Calculated properties

## AgTlS2 (space group P-4m2)
PBEsol results
remark: without LO-TO splitting
top zone-centre optical mode: 255 cm⁻¹

## Ti4Pt4In2BiSb (space group I-4), +4.5% uniaxial strain along [110]
r²SCAN+D3(BJ)-ATM results
atomic volume: 20.3 Å3/atom

## chalcopyrite copper gallium ditelluride
HSE06 results
calculated direct gap E_g,dir: 1.324 eV
experiment: band gap = 1.23 eV (chalcopyrite)

## C54 titanium disilicide (space group Fddd), (100) plane strained biaxially by -1.6%
r²SCAN+rVV10 results
atomic volume: 13.5 Å3/atom
experiment: unstrained TiSi2 (Fddd): volume = 14.14 Å³/atom (diffraction)

## zirconium indium silicide (ZrIn₂Si) (space group I4/mmm)
PET-OMat-S (machine-learned potential) results
ΔE_f: -0.16 eV atom⁻¹

## Co4FeRu3 (space group Im-3m)
SCAN+rVV10 results
ΔE_f: 0.07 eV atom⁻¹

## rubidium copper iodide (Rb₃CuI₂) (space group Immm), in the Rb₃AuI₂ lattice
PET-MAD-S 1.6 (machine-learned potential) results
remark: without LO-TO splitting
top zone-centre optical mode: 89 cm⁻¹

## yttrium tungsten nitride (YWN₃) (space group P2₁/m)
PET-OMAD-S (machine-learned potential) results
remark: without LO-TO splitting
top zone-centre optical mode: 938 cm⁻¹

## gold indium sulfide (AuInS₂) (space group R3̄m)
PET-MAD-S 1.6+D3(BJ) (machine-learned potential) results
remark: without LO-TO splitting
top zone-centre optical mode: 414 cm⁻¹

## Sn₂GePb₅ (space group Cmm2)
rev-vdW-DF2 results
atomic volume: 38.4 Å3/atom

## CdHgS2 (space group R3m), at 6 GPa
PET-OMat-S (machine-learned potential) results
softest optical mode frequency at q = 0 (negative if unstable): 20.31 cm⁻¹

## CdHg3Se3Te (space group R3m)
vdW-DF2 results
isotropic shear modulus μ (Hill approximation): 8.59 GPa
aggregate Young's modulus Y (VRH): 23.73 GPa
C11: 45.48 GPa
C12: 23.20 GPa
C13: 27.28 GPa
C33: 57.79 GPa

## LaCuPdAu (space group Pmmm)
LDA results
near-Fermi-level density of states (DOS, window half-width ≈ 0.2 eV): 0.624 states/eV per atom
⟨v_F⟩: 4.027 10⁵ m/s

## CdBeSi₂As₄ (space group I4̄), -1.5% [001] uniaxial strain
r2SCAN results
softest optical mode frequency at q = 0 (negative if unstable): 77.95 cm⁻¹

## MoW₃Si₂C₆ (space group P3m1)
PBEsol results
atomic volume: 11.8 Å3/atom

## RbKMgH4 (space group I4mm)
PBEsol+D4 results
bulk elastic modulus: 23 GPa